r²SCAN+rVV10 run on SrSn6 (R-3m) finished: volume = 34.6 Å³ per atom
derived from DFT (r²SCAN) run on BaV2F12 (Fd-3), start: r²SCAN finished: band gap of the r2SCAN run from which G0W0 starts = 3.81 eV
r²SCAN, harmonic run on hexagonal ThNi2Ir3 (P6/mmm) finished: lowest optical phonon at Γ (negative if imaginary) by r2SCAN = 44 cm⁻¹, highest phonon at Γ without the LO shift by r2SCAN = 294 cm⁻¹, lowest phonon among the waves that double the cell (negative if imaginary) by r2SCAN = 41 cm⁻¹, most imaginary phonon (negative, or 0 if there is none) by r2SCAN = 0 cm⁻¹, top of the phonon spectrum by r2SCAN = 310 cm⁻¹, mean phonon frequency by r2SCAN = 149 cm⁻¹
DFT (r2SCAN) run on MnPd2Al2 (I4mm) finished: volume = 14.5 Å³ per atom
DFT (r2SCAN) run on monoclinic CsFeO2 (P2_1) finished: magnetisation with spins free to turn = 0.00 T, lead of the lowest order, collinear or not, over parallel spins = 460 meV per magnetic atom
r²SCAN+U run on monoclinic La2NiMnO6 (Cc) finished: largest atomic moment = 2.61 μB, magnetisation = 0.00 T, lead of parallel spins over the best other order = -34 meV per magnetic atom; vs lab value: La2NiMnO6 (P21/c): net moment = 0.495 μB/atom (roughly, at 5 K, from the saturation magnetisation, on a polycrystal); La2NiMnO6 (double perovskite): ordered moment = 3 μB (ceramic, for Mn, neutron diffraction)
r²SCAN+U run on hexagonal LuFeO3 (P6_3cm) finished: volume = 12.0 Å³ per atom; vs lab value: LuFeO3 (Pnma): volume = 10.94 Å³/atom (diffraction)
AFQMC on the volume (with the RPA's size correction) run on cotunnite-type CaF2 finished: volume by AFQMC = 12.37 Å³ per atom, correction by AFQMC to the volume = 0.8 %, bulk modulus by AFQMC = 81 GPa; vs lab value: bulk modulus = 74 GPa (α-PbCl2 type, high-pressure phase, extrapolated to zero pressure); CaF2 (Fm-3m): volume = 13.59 Å³/atom (298 K, diffraction)
DFT (r2SCAN) run on triclinic RaLa2Y2Sc2HfO12 (P1) finished: formation energy = -3.71 eV per atom
DFT (r2SCAN) run on hexagonal AlGe3MoN5 (P6_3mc) finished: magnetic moment = 0.00 μB per atom
DFT (r2SCAN) run on monoclinic Mo2SiO6 (P2_1/c) finished: largest atomic moment = 0.28 μB, magnetisation = 0.00 T
DFT (r2SCAN) run on tetragonal SrY2S2F4 (I4/mmm) finished: bulk modulus = 102 GPa
DFT (r2SCAN) run on cubic TaRu16Si15 (Fm-3m) finished: resistivity times mean free path = 25.5 10⁻¹⁶ Ω m², resistivity times mean free path, along the best axis = 25.5 10⁻¹⁶ Ω m², resistivity times mean free path, along the worst axis = 25.5 10⁻¹⁶ Ω m², spin polarisation of the current, negative for the minority spin = 0.00 %
DFT (r2SCAN) run on trigonal Nb2W3Mo4 (P-3m1), (10-13) surface finished: surface energy = 3.10 J/m²
DFT (r2SCAN) run on Ba2NiAs2 (Cmce) finished: calculated band gap = 0.34 eV
DFT (r2SCAN) run on BaTa3Zn5 (P6mm) (remark: the magnetic order is undecided) finished: largest atomic moment = 0.14 μB, magnetisation = 0.01 T, size of the spin polarisation at Fermi level = 2 %, lead of parallel spins over the best other order = 2 meV per magnetic atom
DFT (r2SCAN) run on monoclinic ZnTaN2 (P2_1/m) finished: formation energy = -0.82 eV per atom
HSE06+D3 run on rhombohedral Sr4SnTe4Se (R3m) finished: volume = 33.2 Å³ per atom
DFT (r2SCAN) run on BaMnSe2 (Pnma) finished: largest atomic moment = 4.17 μB, magnetisation = 0.00 T, lead of parallel spins over the best other order = -102.1 meV per magnetic atom
PBEsol+DMFT at 600 K with a fixed double counting run on TiMo2Fe (F-43m), double counting: fixed, kelvin: 600 finished: magnetic ions' share of the states at the poorer edge of the gap by DMFT, taken as 0 if there is no gap or a wide band sets it = 0.00 %
r²SCAN+D4 run on CdSb4Te4 (P-3m1) finished: magnetic moment = 0.00 μB per atom
DFT (r2SCAN) run on Fe6CoIrPt (P-3m1), (01-11) surface finished: surface energy = 2.43 J/m²
DFT (r2SCAN) run on orthorhombic Mg2MnAl3 (Pmna) finished: largest atomic moment = 3.06 μB, magnetisation = 0.00 T, size of the spin polarisation at Fermi level = 0.00 %, lead of parallel spins over the best other order = -54.3 meV per magnetic atom
DFT (r2SCAN) run on monoclinic W4B (C2/m) finished: formation energy = 0.01 eV per atom